[SevenNet-0+D3(BJ) (machine-learned potential)] WSeTe [R3m]: mean atomic volume = 22.5 Å³ per atom
[RPBE] hexagonal HfN [P63/mmc] (remark: doubtful): average v_F = 4.950 10⁵ m/s
[MACE-MPA-0 (machine-learned potential)] L12 Ti3Al [Pm-3m]: mean atomic volume = 16.6 Å³ per atom; vs observed: Ti3Al (P63/mmc): volume 16.72 Å³/atom (300 K, diffraction)
[PBEsol] Fe3RuPtNi [P4mm] (remark: not the ground state): N(E) within ~0.2 eV of E_F = 1.313 states/eV per atom, degree of spin polarisation around E_F = -27.78 %, max. atomic spin moment m_s = 2.734 μB
[PBEsol] rhombohedral YInN2 [R-3m]: mean atomic volume = 13.4 Å³ per atom
[r2SCAN] CdNiSeTe [Cm]: formation energy from the elements = -0.31 eV per atom
[PBEsol] rhombohedral La4Zr3O12 [R-3], (0001) biaxial strain, ε = +1%: strain perpendicular to the (0001) plane = -0.990 %
[LDA] B3 ZnO, -4.5% biaxial (110) strain at constant perpendicular cell length: energy relative to the unstrained structure = 57.30 meV atom⁻¹, mean biaxial stress (tension positive) = -19.40 GPa
[AM05] BAlN2 [P-4m2]: mean atomic volume = 8.1 Å³ per atom
[rev-vdW-DF2] tetragonal perovskite PbTiO3: density ρ = 7.852 g/cm³, mean nearest-neighbour (NN) spacing = 2.012 Å, unit-cell parameter a = 3.900 Å, lattice parameter c = 4.215 Å, average distance from the Ti site to its first coordination shell = 1.784 Å; vs observed: density 7.9 g/cm³ (single crystal), a = 3.902, c = 4.143 Å (tetragonal perovskite)
[r2SCAN] tetragonal SnGeO4 [P-421m]: unit-cell parameter a = 4.588 Å, lattice parameter c = 6.100 Å, density ρ = 6.604 g/cm³, mean nearest-neighbour (NN) spacing = 1.923 Å
[optB88-vdW] cubic Sn3SiGe4 [P-43m], (001) biaxial strain, ε = -2.4%: theoretical energy gap = 0.00 eV
[LDA] hexagonal InGaS2 [P-6m2], under 1 GPa: theoretical min. direct gap = 1.028 eV
[PBE] trigonal Ge2Al2Te5 [P-3m1], with the lattice vectors of Ge2Ga2Te5: theoretical energy gap = 0.00 eV
[MS2] tetragonal CaCdF4 [P4/mmm], (100) biaxial strain, ε = -1.6%: hole effective mass (harmonic mean over directions) = 2.027 m_e
[GFN1-xTB (tight binding)] orthorhombic Nb2MoReS8 [Pmm2] (remark: without LO-TO splitting): highest optical phonon frequency at Γ = 394 cm⁻¹